Computed values

With r²SCAN+rVV10, we obtain for a (100) slab of ordered Cd0.75Zn0.25SnAs2 (space group P-4) a surface energy of 0.8 J/m².
Calculations on In3As2P (space group I-4m2) (wavelength: 850, thickness: 1500, diameter: 30, bias: 3, gap: HSE06, bands: hse06) with HSE06, with r²SCAN's spin-orbit correction yield a calculated band gap in the photodiode of 0.64 eV.
As measured, TeO2 (P212121) has a volume of 15.23 Å³/atom (diffraction). Calculations on γ-TeO2 with HSE06 hybrid DFT yield a volume of 16 Å³ per atom.
With r²SCAN+U, we obtain for BiMnGeO5 (space group Pbam) a volume of 12 Å³ per atom.